First-principles data

Formula  Space group  System  Theory  Result  experiment
BaSr2Tl3S3Cl3  Cm  -  rVV10  V/N 31.7 Å³ per atom  -
MnIrCoPb  F-43m  at 12 GPa  GGA-PBEsol  mean density of states in a window of roughly ±0.2 eV centred on EF 0.282 states/eV per atom; mean Fermi velocity ⟨vF⟩ 6.124 10⁵ m/s; spin polarisation in the vicinity of the Fermi level 80.33 %; maximum local spin moment 3.434 μB  -
Cu2ZnSnS4  I-42m  -  GGA-PBEsol  V/N 19.4 Å³ per atom  Cu2ZnSnS4 (I-4): volume 20.02 Å³/atom (293 K, diffraction)
Hf4Ta2Nb2SiGe3  C2  -  PET-OMat-S (machine-learned potential)  bulk elastic modulus 157 GPa  -
MgHf2C  P63/mmc  -  HSE  mean density of states in a window of roughly ±0.2 eV centred on EF 0.426 states/eV per atom  -
Rb2PbZnF6  Fm-3m  -  GGA-PBEsol  average electron effective mass 0.69 m_e  -
1T-VTe2  -  -4.5% biaxial strain in the (0001) plane  rVV10  calculated energy gap 0.00 eV  -
NaAgAlF6  C2  -  HSE  Debye temperature (elastic) 276.6 K  -